First-principles data

GeSi2C2 (R3m, #160), +1.6% biaxial strain parallel to (0001) by PET-MAD-S 1.6 (machine-learned potential) => atomic volume 12.8 Å^3/atom
alpha-quartz GeO2 (P3221) by DFT (LDA) => atomic volume 12.9 Å^3/atom; vs measured: volume 13.54 Å³/atom (298 K, diffraction)